Na2Co2B12O21 (C2/c): calculated and measured properties

### Volume
| source | value | notes |
|---|---|---|
| r2SCAN+U | 9.98 Å³/atom | calculated |
| lab | 9.98 Å³/atom | 295 K, diffraction |